| crystal | symmetry | case | functional | remark | result | expt. |
|---|---|---|---|---|---|---|
| SiGe | P2/m | - | GFN1-xTB (tight binding) | - | computed width of the largest electronic gap close to EF 0.285 eV; computed E_gap (HOMO-LUMO) 0.285 eV | Si0.5Ge0.5 (alloy, amorphous): optical gap = 1.43 eV (film, hydrogenated a-Si,Ge:H, about 50 at.% Ge, magnetron sputtered, Tauc plot) |
| Ge3Si3N8 | Pm | - | HSE06 hybrid DFT | - | computed width of the largest electronic gap close to EF 4.516 eV; computed E_gap (HOMO-LUMO) 4.516 eV | - |
| W2SSe3 | P-3m1 | neutral Se vacancy (site 3 of 3), 36-atom cell | DFT (PBE) | - | computed width of the largest electronic gap close to EF 0.422 eV; computed E_gap (HOMO-LUMO) 0.091 eV | - |
| Sn3GeO8 | Cmmm | - | r2SCAN meta-GGA | - | computed width of the largest electronic gap close to EF 1.548 eV; computed E_gap (HOMO-LUMO) 1.548 eV | - |
| Se | P3121 | neutral Li_i, cell size N_atoms = 27 | PBE+D3(BJ) | - | computed width of the largest electronic gap close to EF 0.342 eV; computed E_gap (HOMO-LUMO) 0.000 eV | undoped Se (P3121): band gap = 1.74 eV |
| NaScZn4N4 | P2/m | neutral Va_Zn (4-fold site), cell size N_atoms = 30 | RPBE | doubtful: the moment doesn't fit the electron count, so bands are partly filled on this k-mesh | computed width of the largest electronic gap close to EF 1.102 eV; computed E_gap (HOMO-LUMO) 0.000 eV | - |
| BaSrZrTiO6 | F-43m | Ga_Zr, 1-in-4 replacement | mBJ | - | computed width of the largest electronic gap close to EF 3.311 eV; computed E_gap (HOMO-LUMO) 0.000 eV | - |
| Zn6S2SeTe3 | P3m1 | - | rSCAN | - | computed width of the largest electronic gap close to EF 0.823 eV; computed E_gap (HOMO-LUMO) 0.823 eV | - |
| Mg2CdSe2S | Cmc21 | - | AM05 | - | computed width of the largest electronic gap close to EF 2.097 eV; computed E_gap (HOMO-LUMO) 2.097 eV | - |
| AlSb | F-43m | neutral F interstitial, 32-atom cell | DFT (PBE) | - | computed width of the largest electronic gap close to EF 1.109 eV; computed E_gap (HOMO-LUMO) 0.000 eV | undoped AlSb (F-43m): band gap = 1.65 eV (300 K) |
| ScSb3Se2Te4 | - | neutral Te_Se (3-fold site) in a sheet, cell size N_atoms = 20 | revPBE | - | computed width of the largest electronic gap close to EF 0.908 eV; computed E_gap (HOMO-LUMO) 0.908 eV | - |
| Sc2TiSiO7 | Cm | - | B3LYP | - | computed width of the largest electronic gap close to EF 5.984 eV; computed E_gap (HOMO-LUMO) 5.984 eV | - |
| In3AlN4 | R3m | - | PBEsol+D3 | - | computed width of the largest electronic gap close to EF 0.230 eV; computed E_gap (HOMO-LUMO) 0.230 eV | - |
| FeSi-type RuSi | P213 | Ge substituting for Si, 1 in 16 | revTPSS | - | computed width of the largest electronic gap close to EF 0.223 eV; computed E_gap (HOMO-LUMO) 0.223 eV | undoped RuSi (P213): band gap = 0.26 eV (electrical transport) |
| In4AsP3 | P-43m | - | PBE0 | - | computed width of the largest electronic gap close to EF 1.513 eV; computed E_gap (HOMO-LUMO) 1.513 eV | - |
| Cs2LiCl3 | P21/m | - | HSE06@PBE | - | computed width of the largest electronic gap close to EF 6.401 eV; computed E_gap (HOMO-LUMO) 6.401 eV | - |
| WMo3Se4Te4 | P3m1 | - | HSE06@PBE | - | computed width of the largest electronic gap close to EF 0.888 eV; computed E_gap (HOMO-LUMO) 0.888 eV | - |
| MgCdZnO3 | Cm | Ag_Cd (site 1 of 2), 25% Ag-doped | DFT (PBEsol) | - | computed width of the largest electronic gap close to EF 0.383 eV; computed E_gap (HOMO-LUMO) 0.057 eV | - |
| WMoS4 | P-6m2 | Cr_W, 1-in-4 replacement | PBE+D3(BJ) | doubtful | computed width of the largest electronic gap close to EF 0.689 eV; computed E_gap (HOMO-LUMO) 0.689 eV | undoped WMoS4 (alloy, P63/mmc): band gap = 1.4 eV (photoluminescence at ambient conditions) |
| AlCl3 | C2/m | neutral Cl vacancy (site 2 of 2), under +2.4% of biaxial strain in the (001) plane, 32-atom cell | PBE+D3(BJ) | - | computed width of the largest electronic gap close to EF 2.985 eV; computed E_gap (HOMO-LUMO) 0.984 eV | - |
| CdBe3S3Se | P3m1 | neutral Va_S (site 3 of 3), cell size N_atoms = 32 | DFT (PBEsol) | - | computed width of the largest electronic gap close to EF 0.846 eV; computed E_gap (HOMO-LUMO) 0.846 eV | - |
| SnGe2SeTe2 | P3m1 | neutral Va_Sn, cell size N_atoms = 24 | DFT (PBE) | - | computed width of the largest electronic gap close to EF 0.639 eV; computed E_gap (HOMO-LUMO) 0.000 eV | - |
| Al2PAs | P3m1 | neutral H_i, cell size N_atoms = 36 | HSEsol | - | computed width of the largest electronic gap close to EF 2.153 eV; computed E_gap (HOMO-LUMO) 0.120 eV; maximum local spin moment 0.051 μB | - |
| fluorite-type SrCl2 | Fm-3m | S substituting for Cl, 1 in 16 | r2SCAN meta-GGA | - | computed width of the largest electronic gap close to EF 4.897 eV; computed E_gap (HOMO-LUMO) 0.000 eV | undoped SrCl2 (Fm-3m): band gap = 7.5 eV (Cl K and L2) |
| Sc2InGaO6 | P-3m1 | neutral O vacancy (next to 3 Ga and 1 Sc), 30-atom cell | HSE06 hybrid DFT | - | computed width of the largest electronic gap close to EF 2.575 eV; computed E_gap (HOMO-LUMO) 2.575 eV | - |
| CdZn4Se5 | Cm | - | GLLB-SC | - | computed width of the largest electronic gap close to EF 1.813 eV; computed E_gap (HOMO-LUMO) 1.813 eV | Cd0.2Zn0.8Se (alloy, zincblende, F-43m): band gap = 2.37 eV (film, 300 K, spectroscopic ellipsometry) |
| zinc-blende MgSe | - | Au_Mg, 1-in-27 replacement | DFT (PBE) | - | computed width of the largest electronic gap close to EF 2.030 eV; computed E_gap (HOMO-LUMO) 0.000 eV | undoped MgSe (zincblende, F-43m): band gap = 4.0 eV |
| Hf2TiS6 | P-3m1 | In substituting for Hf, 12.5% In | HSE06 hybrid DFT | - | computed width of the largest electronic gap close to EF 0.764 eV; computed E_gap (HOMO-LUMO) 0.000 eV | - |
| ZrGeO4 | I-4m2 | Sc_Zr, 1-in-5 replacement | DFT (PBEsol) | - | computed width of the largest electronic gap close to EF 3.277 eV; computed E_gap (HOMO-LUMO) 0.000 eV | - |
| alpha-LiAlO2 | - | - | HSEsol | - | computed width of the largest electronic gap close to EF 8.269 eV; computed E_gap (HOMO-LUMO) 8.269 eV | - |
| ilmenite-type ZnSiO3 | R-3 | neutral Si-on-Zn antisite, 40-atom cell | HSE06 hybrid DFT | - | computed width of the largest electronic gap close to EF 3.353 eV; computed E_gap (HOMO-LUMO) 2.362 eV | - |
| TiSiO4 | F-43m | Al_Si, 1-in-4 replacement | HSE06 hybrid DFT | - | computed width of the largest electronic gap close to EF 5.691 eV; computed E_gap (HOMO-LUMO) 0.000 eV; net magnetic moment of the simulation cell (spin only) 1 μB; maximum local spin moment 0.110 μB | - |